Simulation summary

- Zr3O in R-3c: PET-MAD-S 1.6 (machine-learned potential) volume 18.0 Å³/atom; vs experimental value: volume = 17.83 Å³/atom (diffraction)
- CdI2-type TiTe2, [1-100] axis strained by +1.5%, remaining dimensions unchanged: LDA lowest optical phonon at the zone centre (negative if imaginary) 102.4 cm⁻¹
- RhPdZnGa in P4mm: PBEsol bulk modulus 187 GPa
- BaMgSe2 in Cmcm: LDA volume 28.5 Å³/atom
- ordered Ga0.25In0.5Al0.25N in I-4: AM05 calculated smallest direct gap 1.100 eV
- Ba2Mg2Bi2O in P63/mmc: TASK mean electron effective mass 0.31 m_e
- Sc2HfN3 in P-3m1: PBEsol volume 11.2 Å³/atom
- ordered In0.5Al0.25Ga0.25S in I-42m, at the lattice parameters of In2AlGaSe4: HSE06 calculated band gap 0.00 eV